Computed values

At the r2SCAN level, CdIn2S4 (cadmium thioindate) in Fd-3m shows a ΔH_f of -0.82 eV/atom. According to BLYP, half-Heusler YNiSb has a ΔH_f of -0.89 eV/atom. As measured, TiBr4 (Pa-3) has a formation enthalpy of -618 kJ/mol (298.15 K). At the HSE06+D3 level, TiBr4 (titanium(IV) bromide) in Pa-3 shows a ΔH_f of -1.24 eV/atom. At the B3LYP level, CaAlSiN3 (calcium aluminum silicon nitride) in Cc shows a ΔH_f of -1.46 eV/atom. At the r2SCAN+rVV10, corrected for spin-orbit coupling level, yellow-phase CsSnI3 in Pnma shows a ΔH_f of -1.05 eV/atom. When ScCo2 (Fd-3m) is measured, the formation enthalpy is -97.5 kJ/mol (give or take 0.022, by direct synthesis calorimetry). At the optB86b-vdW level, ScCo2 in Fd-3m shows a ΔH_f of -0.38 eV/atom. According to r2SCAN+rVV10, orthorhombic bismuth orthotantalate has a ΔH_f of -2.48 eV/atom. According to r2SCAN-L, NaSmP2S6 in P21/c has a ΔH_f of -1.04 eV/atom. According to PBE, KTP-type KTA has a ΔH_f of -2.14 eV/atom. At the OFR2 level, TmZn in Pm-3m shows a ΔH_f of -0.38 eV/atom. In experiments on WCl6 (R-3), the formation enthalpy is -602.5 kJ/mol (298 K). According to r2SCAN, corrected for spin-orbit coupling, α-tungsten(VI) chloride has a ΔH_f of -1.05 eV/atom. At the PBE level, Bi12SiO20 (bismuth silicon oxide) in I23 shows a ΔH_f of -1.34 eV/atom. According to HSE06+D3, delta-NaAsSe2 has a ΔH_f of -0.61 eV/atom. In experiments on NH6AsO4 (I-42d), the formation enthalpy is -1052 kJ/mol (298 K). At the revTPSS level, NH6AsO4 (ADA) in I-42d shows a ΔH_f of -0.77 eV/atom. According to HSE06, BaMgF4 (barium magnesium tetrafluoride) in Cmc21 has a ΔH_f of -3.87 eV/atom. At the r2SCAN-L level, perovskite potassium magnesium trifluoride shows a ΔH_f of -3.44 eV/atom. In the lab, Ni3Al (Pm-3m) shows a formation enthalpy of -0.3967 eV/atom. At the LDA level, γ′-trinickel aluminide shows a ΔH_f of -0.47 eV/atom. At the r2SCAN level, iridarsenite (iridium diarsenide) in P21/c shows a ΔH_f of -0.56 eV/atom. According to rev-vdW-DF2, Hg3AsS4Cl in P63mc has a ΔH_f of -0.27 eV/atom. At the revPBE+D3 level, aluminate sodalite Ca4Al6WO16 in I-43m (remark: D3 may have made this false) shows a ΔH_f of -2.86 eV/atom. Experimentally, OsO2 (P42/mnm) has a formation enthalpy of -294.6 kJ/mol, or -1.018 eV/atom (tetragonal, 298 K). At the BLYP level, rutile-type osmium(IV) oxide shows a ΔH_f of -1.05 eV/atom. When Bi2O3 (P21/c) is measured, the formation enthalpy is -573.9 kJ/mol, or -1.19 eV/atom. According to BLYP, α-bismuth trioxide in P21/c has a ΔH_f of -1.20 eV/atom. According to HSEsol, NdAlGe in I41md has a ΔH_f of -0.82 eV/atom. According to r2SCAN, CuCd(SeO3)2 in P21/c has a ΔH_f of -0.96 eV/atom. At the rev-vdW-DF2 level, gillespite I (BaFeSi4O10) shows a ΔH_f of -2.71 eV/atom. At the optB88-vdW level, Ba3MgTa2O9 in P-3m1 shows a ΔH_f of -3.34 eV/atom. At the r2SCAN+D4 level, C15 HfV2 shows a ΔH_f of 0.04 eV/atom. When NbF5 (C2/m) is measured, the formation enthalpy is -1814 kJ/mol (MoF5 type). According to HSE06, NbF5 (niobium(V) fluoride) in C2/m (remark: it relaxed far from the starting structure) has a ΔH_f of -3.23 eV/atom. Experimentally, W18O49 (P2/m) has a formation enthalpy of -13800 kJ/mol, or -2.13 eV/atom (monoclinic). According to optB88-vdW, monoclinic tungsten violet oxide has a ΔH_f of -2.38 eV/atom. As measured, Ga2Se3 (cubic, F-43m) has a formation enthalpy of -408.8 kJ/mol, or -0.8474 eV/atom (298 K). According to PBE0, monoclinic digallium triselenide has a ΔH_f of -0.71 eV/atom. Experimentally, GaAs (F-43m) has a formation enthalpy of -17 kcal/mol (298 K). At the PBE0 level, zinc-blende gallium(III) arsenide shows a ΔH_f of -0.46 eV/atom. At the BLYP level, FeGe(OH)6 in P1 shows a ΔH_f of -1.08 eV/atom.